Calculated properties

Ba3AlN3 (P63/m), (0001) surface, 11.1 Å film by TM => E_vac − E_CBM 2.4 eV
Ti4CoPd (P4/mmm), (110) surface, 8.5 Å film by GGA-PBEsol => work function φ 4.1 eV
Sn3GeSi2 (Cm) by B1WC => computed maximum bandgap in the neighbourhood of the Fermi energy 0.839 eV, computed gap between the highest occupied and lowest unoccupied levels 0.839 eV
La6In2CO (Fm-3m), Cl substitutional on C, 1 out of 4 by LDA => DOS near EF (about ±0.4 eV) 0.554 states/eV per atom
Cr2As (P4/nmm) by LDA (remark: doubtful) => magnetization M 0.2 Bohr magnetons per atom
Co2As (P-62m), P substituting for As (site 1 of 2), 1 in 9 by r²SCAN => DOS near EF (about ±0.4 eV) 0.669 states/eV per atom, DOS spin polarization near EF -32.26 %, net μ_spin per cell 16.86 Bohr magnetons, maximum local spin moment 1.479 Bohr magnetons
zeta′-Au5Sn, Ta substitutional on Au (next to 10 Au and 2 Sn), 1 out of 20 by optB86b-vdW (remark: doubtful: it includes the strain energy of another functional's geometry) => substitution energy E_sub 0.5 eV
Cu2CdSnSe3Te (P1), Bi substitutional on Sn, 1 out of 5 by r2SCAN+rVV10 => computed maximum bandgap in the neighbourhood of the Fermi energy 0.353 eV, computed gap between the highest occupied and lowest unoccupied levels 0.000 eV
D024 TiPt3 (P63/mmc), Be substituting for Pt (site 2 of 2), 1 in 24 by r²SCAN => cell parameter a 5.534 Å, lattice parameter c 9.023 Å, mean distance between the dopant and its 12 nearest neighbours 2.744 Å, ΔV/V (per-atom volumes) -0.834 %
Au6AgSn8 (10-11) (R-3), 13.1 Å slab by r²SCAN => surface energy σ 0.4 J m⁻²
Sc2Pd2Sn (0001) (R-3m), 14.7 Å slab by LDA => DOS near EF (about ±0.2 eV) 0.634 states/eV per atom
Cs3AuO (P63/mmc) by HSE => single-crystal elastic constant C44 0.44 GPa, Poisson's ratio (Hill) 0.340
SrCoRuGe2 (I-4m2) by PET-OMat-S (machine-learned potential) => incompressibility 74 GPa
ZrFe10Si2 (C2/m), Ga substituting for Si, 1 in 4 by r²SCAN => DOS near EF (about ±0.4 eV) 0.550 states/eV per atom, DOS spin polarization near EF -20.75 %, net μ_spin per cell 47.43 Bohr magnetons, maximum local spin moment 2.889 Bohr magnetons
La8SiBi5 (I-4), neutral Bi vacancy (site 1 of 2), 28-atom supercell, referenced to the pure elements by r²SCAN => energy of formation 3.6 eV
BaPdAg2In4 (R-3m), (10-10) surface, 4.0 Å film by HSEsol (remark: doubtful: it includes the strain energy of another functional's geometry) => surface energy σ 0.9 J m⁻²
Ba2Au2SnAs (11-20) (P-6m2), 6.9 Å slab by HSE => work function φ 3.4 eV
scheelite-type LaAsO4, P substitutional on As, 1 out of 10 by mBEEF (remark: doubtful: it includes the strain energy of another functional's geometry) => substitution energy E_sub -3.8 eV
ZrCuGa (F-43m), neutral Cu vacancy, 48-atom supercell, referenced to the pure elements by HSE (remark: doubtful: it includes the strain energy of another functional's geometry) => energy of formation 1.3 eV
BaSiTe3 (P-1), (100) surface, 22.6 Å film by r²SCAN => E_vac − E_CBM 3.4 eV
K2AuAsS4 (P21/m), neutral K vacancy (11-fold site), 32-atom supercell, referenced to the pure elements by r²SCAN => energy of formation 4.1 eV
Sr3Cu2Ge3 (Cmcm) by GGA-PBEsol => Debye characteristic temperature from elastic data 253.6 K
VPd3 (Pm-3m), Cd substitutional on vanadium, 1 out of 8 by GGA-PBEsol (remark: doubtful) => net μ_spin per cell 6.38 Bohr magnetons
zircon-type ScVO4 (110) (I41/amd), 7.2 Å slab by HSE => computed lowest direct bandgap 4.032 eV [experiment: bulk ScVO4 (I41/amd): optical gap = 3.49 eV (77 K, lowest band of the luminescence excitation spectrum)]
La2Cu6P3 (10-10) (P-62m), 18.5 Å slab by r²SCAN => work function φ 2.7 eV
Mn2Zn5Ga (Pbam), neutral H interstitial, 32-atom cell by HSE => DOS near EF (about ±0.4 eV) 0.296 states/eV per atom, DOS spin polarization near EF -29.53 %, net μ_spin per cell 27.02 Bohr magnetons, maximum local spin moment 3.918 Bohr magnetons
SrCaGeO4 (Cmcm) by PBEsol0 (remark: doubtful: it includes the strain energy of another functional's geometry) => Ca2GeO4–Sr2GeO4 mixing energy (I4/mmm endmembers as reference) 14.05 meV per atom
LaYAgAl (F-43m), (110) surface, 7.8 Å film by r²SCAN => nearest-neighbor distance averaged over all atoms 3.099 Å, minimum interatomic distance 3.001 Å
KHfO3 (C2/m), neutral O vacancy (3-fold site), 40-atom cell, from the pure elements by r²SCAN (remark: doubtful) => energy of formation 6.9 eV
Sc3Co2Pd (P4/mmm) by LDA => magnetization M 0.0 Bohr magnetons per atom
La6Rh10Pt2Ga3As9 (C2), close pair by BEEF-vdW (remark: doubtful: it includes the strain energy of another functional's geometry) => pair interaction energy (negative = attractive) -0.229 eV
SrZrPd2 (P4/mmm), neutral Zr vacancy, 32-atom supercell, referenced to the pure elements by GGA-PBEsol => energy of formation 2.9 eV